According to GGA-PBE, the Sn$_\text{Sb}$ defect (site 2 of 2) in Al$_4$AsPSb$_2$ [Pm, monoclinic] (1 of 8 replaced) (remark: doubtful: the moment doesn't fit the electron count, so bands are partly filled on this k-mesh) has a total spin magnetic moment of the cell of 0.522 μB and a max. atomic spin moment m$_s$ of 0.071 μB.

According to WC, AlGaO$_3$ [R$\bar{3}$, rhombohedral] has a calculated E$_g$ of 3.69 eV. In the lab, AlGaO3 (alloy, R-3c) shows a band gap of 6.45 eV (film, XPS energy-loss onset).

At the r2SCAN meta-GGA level, the (110) facet of chalcopyrite silver indium ditelluride (7.0-Å-thick slab) shows a CBM depth below vacuum of 4.13 eV.

At the GGA-PBEsol level, the (010) facet of In$_2$ScYN$_4$ [C2/m, monoclinic] (6.7-Å-thick slab) shows a calculated E$_g$ of 0.30 eV.

At the LDA (VWN) level, the (111) facet of L12 Co$_3$Ta (6.2-Å-thick slab) shows a density of electronic states g(E) within roughly 0.2 eV on either side of the Fermi level of 1.792 states/eV per atom.

At the GGA-PBEsol level, the H$_\text{i}^{×}$ defect in MnSe (manganese(II) selenide) [R$\bar{3}$m, rhombohedral] (simulation box of 28 atoms) shows a total spin magnetic moment of the cell of 1.001 μB and a max. atomic spin moment m$_s$ of 4.082 μB.

At the MEAM (force field) level, Al$_4$Co [R$\bar{3}$m, rhombohedral] shows a V/N of 15.0 Å³/atom.

At the vdW-DF-cx level, a sheet of VSe2 [P-3m1] (1 layer) (remark: not the ground state) shows a density of electronic states g(E) within roughly 0.2 eV on either side of the Fermi level of 0.522 states/eV per atom, a degree of spin polarisation around E$_F$ of -13.40 % and a max. atomic spin moment m$_s$ of 0.664 μB.

At the GGA-PBEsol level, the (11$\bar{2}$0) facet of Al$_3$AsSb$_2$ [P3m1, trigonal] (4.2-Å-thick slab) shows a mean nearest-neighbor separation of 2.517 angstrom, a z$_{max}$ − z$_{min}$ of the slab's atomic positions of 2.875 angstrom and a shortest interatomic contact of 2.405 angstrom.

At the DFT-LDA level, the Ge$_\text{Si}^{×}$ defect (next to 1 Ge and 3 Sn) in Sn$_2$GeSi [P3m1, trigonal] (simulation box of 32 atoms) shows a density of electronic states g(E) within roughly 0.4 eV on either side of the Fermi level of 0.148 states/eV per atom.

At the GGA-PBE level, Al$_2$SeS [Pmn2$_1$, orthorhombic] shows a V/N of 25.5 Å³/atom.

According to r2SCAN meta-GGA, NiPtFeMn [P4mm, tetragonal] has a net magnetization of 1.96 μ_B/atom.

According to GGA-PBE, the (0001) facet of corundum-type indium sesquioxide [R$\bar{3}$c, rhombohedral] (9.8-Å-thick slab) has a VBM depth below vacuum of 6.42 eV. Experimentally, In2O3 (Ia-3) has an ionisation energy of 8.15 eV.

At the GGA-PBEsol level, TiZrSr$_2$O$_6$ [P4/mmm, tetragonal] shows a calculated density of 5.255 g/cc, a mean nearest-neighbor separation of 2.142 angstrom, an a of 5.664 angstrom, a lattice parameter c of 4.041 angstrom and a mean bond length at the Sr site for 12-fold coordination of 2.841 angstrom.

According to RPBE, the Bi$_\text{Te}$ defect (site 3 of 6) in ZnHg$_2$Te$_3$ [P1, triclinic] (1 of 12 replaced) has a substitutional energy of 1.50 eV.

According to GGA-PBE, the In$_\text{Cd}$ defect in hcp cadmium metal (1 of 36 replaced) has a substitutional energy of 0.20 eV.

At the PET-MAD-S 1.6+D3(BJ) (machine-learned potential) level, the (11$\bar{2}$0) facet of ZnCd$_2$Te$_3$ [P3m1, trigonal] (6.9-Å-thick slab) shows a surface energy of 0.42 J m⁻².

According to DFT-LDA, a 2D sheet of FePSe$_3$ [R$\bar{3}$, rhombohedral] (number of layers: 3) (remark: doubtful) has a density of electronic states g(E) within roughly 0.2 eV on either side of the Fermi level of 0.534 states/eV per atom.

According to r2SCAN meta-GGA, ilmenite NaBiO3 [R-3] has an enthalpy of formation of -1.31 eV/atom.

According to DFT-LDA, the V$_\text{Al}^{×}$ defect (next to 6 Al and 6 Cu) in eta2-CuAl (Cu-rich environment, 30 atoms per supercell) (remark: doubtful: it includes the strain energy of another functional's geometry) has an E$_f$ of 1.09 eV.

According to GGA-PBE, Ga$_3$InO$_6$ [Cm, monoclinic] has a V/N of 11.9 Å³/atom.

According to GGA-PBEsol, the (111) surface of Be3Mn [Pm-3m] (5.6 Å film) has a surface energy of 2.80 J m⁻².

At the GGA-PBEsol level, the (110) surface of Fe3Ni2 [C2/m] (3.8 Å film) shows a surface energy of 2.75 J m⁻².

At the rev-vdW-DF2 level, NiIBr [R3m, rhombohedral] shows a V/N of 26.0 Å³/atom.

At the GGA-PBE level, the (11$\bar{2}$0) facet of Pb$_2$SeTe [R$\bar{3}$m, rhombohedral] (4.5-Å-thick slab) shows a CBM depth below vacuum of 3.50 eV.

According to TPSS, the (010) facet of SnPb$_2$S$_3$ [P2$_1$/m, monoclinic] (6.3-Å-thick slab) (remark: doubtful: it includes the strain energy of another functional's geometry) has a surface energy of 0.41 J m⁻².

According to rVV10, the (010) facet of NbTi$_2$N$_3$ [Immm, orthorhombic] (8.6-Å-thick slab) (remark: doubtful: it includes the strain energy of another functional's geometry) has a surface energy of 1.59 J m⁻².

According to PET-OMat-S (machine-learned potential), the W$_\text{i}^{×}$ defect in MoW$_3$Se$_6$Te$_2$ [P$\bar{6}$m2, hexagonal] (36-atom cell, μ$_i$ = μ$_i$(pure element)) (remark: doubtful: it includes the strain energy of another functional's geometry) has an E$_f$ of 3.49 eV.

According to PBEsol+D3(BJ), the (11-20) surface of ZnS [R3m] (9.6 Å film) (remark: doubtful: it includes the strain energy of another functional's geometry) has a surface energy of 0.84 J m⁻².

According to PET-OMat-S (machine-learned potential), CsInTe3 [P21/c] has a G$_{VRH}$ of 2.73 GPa and a VRH Young's modulus of 7.03 GPa.

According to GGA-PBEsol, Pd$_5$Co$_9$ [P3m1, trigonal] has an a of 2.604 angstrom and a lattice parameter c of 28.90 angstrom.

According to GGA-PBE, GeSi$_3$O$_8$ [P3, trigonal] has a V/N of 16.7 Å³/atom.